Computed values

Compound, Space group, Case, Theory, Remark, Result, experiment
GaZnBa, P6₃/mmc, "neutral Zn vacancy, 24-atom cell, from the pure elements", PET-OMAD-S (machine-learned potential), -, defect formation enthalpy ΔH_f 0.82 eV, -
Ca4Al6O13, I-43m, "Ti substituting for Al, 1 in 12", LC-ωPBE, -, calculated occupied-unoccupied gap 7.007 eV; cell spin magnetic moment 1 Bohr magnetons; largest on-site spin moment 0.879 Bohr magnetons, -
PtSn₄S₃Se₇, Cm, "atomically thin sheet, 1 layer", SCAN+rVV10, doubtful: it includes the strain energy of another functional's geometry, formation energy per atom -0.36 eV per atom, -
Zr₄Hf₃CN₆, P1, -, r²SCAN, -, length of lattice vector a 3.233 Å; cell parameter along the b axis 5.614 Å; unit-cell parameter c 9.723 Å, -
SrIr2Ge2, I4/mmm, "(100) surface, 8.4 Å film", r²SCAN, -, density of states within about 0.2 eV of the Fermi energy 0.348 states/eV per atom, -
MgRuGa, Amm2, -, HISS, -, density of states within about 0.2 eV of the Fermi energy 0.251 states/eV per atom, -
Ni₇W, P-6m2, -, r²SCAN, -, length of lattice vector a 5.007 Å; unit-cell parameter c 4.063 Å, -
TaTi₂Ge₆, C222, -, PET-OMAD-S (machine-learned potential), -, atomic volume 15.6 Å³/atom, -
Zn5S2Se3, Cm, "Ga substituting for Zn (site 3 of 3), 1 in 15", r²SCAN+rVV10, "doubtful: the moment doesn't fit the electron count, so bands are partly filled on this k-mesh", cell spin magnetic moment 0.889 Bohr magnetons; largest on-site spin moment 0.225 Bohr magnetons, -
Ti2IrSi2, P4/mbm, "(100) surface, 12.2 Å film", r²SCAN, -, density of states within about 0.2 eV of the Fermi energy 0.490 states/eV per atom, -
Al₄Ga₃Ba, P4/mmm, -, GGA-PBEsol, doubtful, density of states within about 0.4 eV of the Fermi energy 0.263 states/eV per atom, -
Ga₂ZnIr₃(110) surface, P4/mmm, 8.5 Å film, PET-MAD-S 1.6 (machine-learned potential), -, surface energy 1.88 J/m^2, -
GaCuSrSi₂, I-4m2, -, r²SCAN, -, length of lattice vector a 4.288 Å; unit-cell parameter c 10.02 Å, -
3R beta-CuCNS, -, "Fe on the Cu site, 1 in 8", MS-PBEl, -, cell spin magnetic moment 3 Bohr magnetons; largest on-site spin moment 2.592 Bohr magnetons, -
In₇AsSb₆, R3m, "neutral In vacancy (site 7 of 7), 42-atom cell", r²SCAN, -, mean radial displacement of the defect's first coordination shell (positive outward) -0.363 Å; largest atomic shift in the host crystal 0.374 Å, -
InSc₂Y₃N₆, Pmm2, -, r²SCAN, doubtful, electron effective mass m* 0.28 m_0, -
Ga₆Pd₄Ca, P-6m2, "Ni on the Pd site (9-fold site), 1 in 12", MACE-MPA-0 (machine-learned potential), -, substitution energy 0.30 eV, -
Cu2InSn, Pmmn, "(100) surface, 8.2 Å film", HISS+SOC, doubtful: it includes the strain energy of another functional's geometry, surface energy 0.91 J/m^2, -
SnGe₅Se₃Te₃, Cm, "In on the Ge site (site 2 of 5), 20% In", HSE, -, calculated occupied-unoccupied gap 0.000 eV, -
chalcopyrite CdGeP₂, -, "Si on the P site, 1 in 16", HSE, -, calculated max. energy gap near E_F 0.856 eV; calculated occupied-unoccupied gap 0.457 eV; cell spin magnetic moment 1 Bohr magnetons; largest on-site spin moment 0.196 Bohr magnetons, undoped CdGeP2 (I-42d): band gap 1.8 eV
SnNaF₂Cl(110) surface, P2₁/m, 10.0 Å film, GGA-PBEsol, -, electron affinity 2.28 eV, -
CdGeAsP, I2₁2₁2₁, -, TPSSh, -, median energy of optical transitions 4.006 eV, -
AlCuMg₂, P6₃/mmc, -, PET-OMat-S (machine-learned potential), -, formation energy per atom -0.09 eV per atom, -
Fr2Ag4Cu2TeS3, Cm, -, LAK, doubtful: it includes the strain energy of another functional's geometry, formation energy per atom -0.59 eV per atom, -
Ni₃Ru₄, -, "thin film exposing the (100) face, about 8 Å thick ({221} on the underlying cubic axes)", r²SCAN, -, work function φ 4.62 eV, -
Nb₃HfCN₂(010) surface, Imm2, 11.1 Å film, N12, doubtful: it includes the strain energy of another functional's geometry, surface energy 1.85 J/m^2, -
tetragonal SrHfO3, I4/mcm, "K substituting for Sr, 1 in 6", HISS, -, calculated max. energy gap near E_F 6.166 eV; calculated occupied-unoccupied gap 0.000 eV; cell spin magnetic moment 1 Bohr magnetons; largest on-site spin moment 0.117 Bohr magnetons, "undoped SrHfO3 (cubic perovskite, Pm-3m): band gap 6.1 eV"
VTaNa₂Se₄(11-20) surface, P-6m2, 8.6 Å film, optPBE-vdW, doubtful: it includes the strain energy of another functional's geometry, surface energy 0.86 J/m^2, -
gamma-PdCl2, P21/c, "sheet, 1 layer", r²SCAN+rVV10, -, electron effective mass m* 0.88 m_0, -
ordered Ba₁.₅Sr₀.₅Si₃, Amm2, -, r²SCAN, -, atomic volume 26.8 Å³/atom, -
cubic MnCsCl₃, -, -, GGA-PBEsol, -, largest on-site spin moment 4.336 Bohr magnetons, -
NbVO4, Pmc21, -, GGA-PBEsol, -, net magnetic moment μ 0.33 Bohr magnetons per atom, -